Calculated properties

We ran PBEsol+DMFT on tetragonal TiW₅Cu₂ (P4̄m2) and found that its calculated band gap is 0.00 eV.
When a C_{N} center (next to 3 Mo and 3 W) in hexagonal WMo₂CrN₄ (P6̄m2) (substitution level 1/16) is calculated with r²SCAN, the lattice constant a is 2.814 Å, the lattice constant c is 11.17 Å, the mean distance from the doped site to its 6 nearest neighbours is 2.158 Å and the change in volume per atom is 0.212 %.
When the (10-10) surface of TaW4Mo (P-3m1) (11.7 Å film) is calculated with HSE06, the work function is 4.27 eV.
We ran LDA on a neutral V_{Ti} center (site 2 of 2) in orthorhombic HfTi₂SiO₈ (Imm2) (48-site supercell) (remark: doubtful: the moment doesn't fit the electron count, so bands are partly filled on this k-mesh) and found that its net spin moment of the cell is 3.221 μB and its largest spin moment on one atom is 0.472 μB.
When monoclinic Ag₂PbBr₄ (C2/m) is calculated with LDA, the electron effective mass is 0.43 electron masses.
When the hexagonal CaPtP (112̄0) surface (P6̄m2) (slab thickness = 4.0 Å) is calculated with vdW-DF, the density of states within about 0.2 eV of the Fermi level is 0.761 states/eV per atom.
When a neutral Cr_{Ta} center in tetragonal Ta₂CrPd₉ (P4/mmm) (24-site supercell) is calculated with PBEsol, the density of states within about 0.4 eV of the Fermi level is 0.574 states/eV per atom, the spin polarisation near the Fermi level is 69.47 %, the net spin moment of the cell is 10.02 μB and the largest spin moment on one atom is 3.363 μB.
When monoclinic Mg₂SbAsTe₄Br₂ (Cm) is calculated with HSE06, the energy of mixing from MgSbTe2Br and MgAsTe2Br in the C2/m structure is 1.819 meV/atom.
We ran HSE06 on the (010) surface of Sr6GeN2 (C2/m) (10.5 Å film) and found that its work function is 2.53 eV.
When the orthorhombic PdNiGeSi (0 1 0) surface (Pmc2₁) (slab thickness = 5.9 Å) is calculated with r²SCAN, the density of states within about 0.2 eV of the Fermi level is 0.489 states/eV per atom.
We ran MACE-MPA-0 (machine-learned potential) on hexagonal Hf₂Co₃Ge (P6₃/mmc) and found that its elastic constant C44 is 51.77 GPa, its Poisson's ratio (Hill average) is 0.320, its longitudinal speed of sound in a polycrystal is 4.802 km/s, its transverse speed of sound in a polycrystal is 2.469 km/s and its elastic Debye temperature is 340.9 K.
We ran r²SCAN on the hexagonal CaAgBi (101̄0) surface (P6₃mc) (slab thickness = 12.5 Å) and found that its surface energy is 0.83 J/m².
When a (010)-cut slab of Ti₂Al (thickness ~9 Å, In replacing the outermost Al atoms) is calculated with LDA (remark: doubtful), the work function is 4.60 eV.
We ran HSE12 on a neutral V_{In} center (site 3 of 3) in monoclinic InAlN₂ (Cm) (32-site supercell) (remark: doubtful: the moment doesn't fit the electron count, so bands are partly filled on this k-mesh) and found that its calculated widest gap near the Fermi level is 0.626 eV, its calculated gap between filled and empty levels is 0.000 eV, its net spin moment of the cell is 2 μB and its largest spin moment on one atom is 0.593 μB. Experimentally, Al0.5In0.5N (alloy, wurtzite, P63mc) has an optical gap of 2.56 eV (film, sputtered on sapphire, degenerate n-type 10^20-10^21 cm-3, Burstein-Moss shifted).
When tetragonal Ti₄Pd (I4/mmm) is calculated with PET-OMAD-S (machine-learned potential), the volume is 16.0 Å³ per atom.
When a (110) film of Sr4RhAg2 (about 13 Å thick (on the ordered crystal's own axes), with Ba for the outermost Sr) is calculated with r²SCAN, the calculated band gap is 0.00 eV.
When a Nb_{Mo} center in cubic Mo₃Al₂C (P4₁32) (substitution level 1/12) is calculated with r²SCAN (remark: doubtful: the cells may differ in a second way, such as a distortion that only some of them made, so their differences needn't come from the stated change), the density of states within about 0.4 eV of the Fermi level is 0.579 states/eV per atom.
We ran HSE06 on the (0001) surface of MnAu3 (P63/mmc) (7.0 Å film) (remark: not the ground state; doubtful: it includes the strain energy of another functional's geometry) and found that its surface energy is 0.81 J/m².
We ran r²SCAN on the tetragonal CsCuBr₃ (1 0 0) surface (I4/mmm) (slab thickness = 7.3 Å) and found that its calculated band gap is 0.69 eV. In experiments on bulk CsCuBr3 (orthorhombic, face-sharing octahedral dimers, C2221), the band gap is 1.8 eV (powder, 300 K, diffuse reflectance UV-Vis).
When the monoclinic Rh₄CoNi₅ (1 1 0) surface (C2/m) (slab thickness = 10.5 Å) is calculated with PBEsol, the surface energy is 2.80 J/m².
We ran HSE06 on the monoclinic Ge₅Te₆ (1 1 0) surface (C2/m) (slab thickness = 17.5 Å) (remark: doubtful: this k-mesh is coarse for a metal) and found that its work function is 5.02 eV.
We ran r²SCAN on monoclinic Li₂BaSiSSe₃ (Cm) and found that its bulk modulus is 39 GPa.
We ran HSE06 on tetragonal CsKTeCl₄I₂ (I4̄m2) and found that its calculated band gap is 2.24 eV.
When cubic MgYScAl (F4̄3m) is calculated with HSE06, the density of states within about 0.4 eV of the Fermi level is 0.480 states/eV per atom.
When a Zn_{Al} center (site 2 of 3) in monoclinic GaAl₃N₄ (P2₁) (substitution level 1/12) is calculated with r²SCAN, the lattice constant a is 5.427 Å, the lattice constant b is 5.051 Å, the lattice constant c is 6.274 Å, the mean distance from the doped site to its 4 nearest neighbours is 2.012 Å and the change in volume per atom is 0.994 %.
We ran r²SCAN on a Ni_{Pd} center in hexagonal BaPd₂Al₃ (P6/mmm) (substitution level 1/12) and found that its substitution energy is 1.04 eV.
When a Ga_{Si} center (5-fold site) in orthorhombic La₂TiRh₄Si₃ (C222) (substitution level 1/9) is calculated with vdW-DF2, the density of states within about 0.4 eV of the Fermi level is 0.715 states/eV per atom.
When a Sb_{Ni} center (site 2 of 2) in rhombohedral CaNi₄O₈ (R3̄m) (substitution level 1/8) is calculated with HSE06, the density of states within about 0.4 eV of the Fermi level is 0.000 states/eV per atom, the net spin moment of the cell is 5 μB and the largest spin moment on one atom is 1.741 μB.
We ran r²SCAN on hexagonal ScNi₆P₄ (P6̄m2) and found that its density of states within about 0.4 eV of the Fermi level is 0.480 states/eV per atom.
We ran RS-DDH on a Ga_{C} center in tetragonal NiC₄N₆ (P4₂/mnm) (substitution level 1/16) and found that its calculated widest gap near the Fermi level is 3.710 eV, its calculated gap between filled and empty levels is 3.710 eV, its net spin moment of the cell is 7 μB and its largest spin moment on one atom is 1.746 μB.
We ran HSE06 on a N_{O} center (next to 1 Ge, 1 Hf and 1 Sn) in monoclinic HfSnGe₂O₈ (C2/m) (substitution level 1/24) and found that its calculated widest gap near the Fermi level is 2.992 eV, its calculated gap between filled and empty levels is 2.992 eV, its net spin moment of the cell is 1 μB and its largest spin moment on one atom is 0.691 μB.
We ran r²SCAN on the (110) surface of Ca4ZnO5 (I4) (10.4 Å film) and found that its electron affinity is 0.97 eV.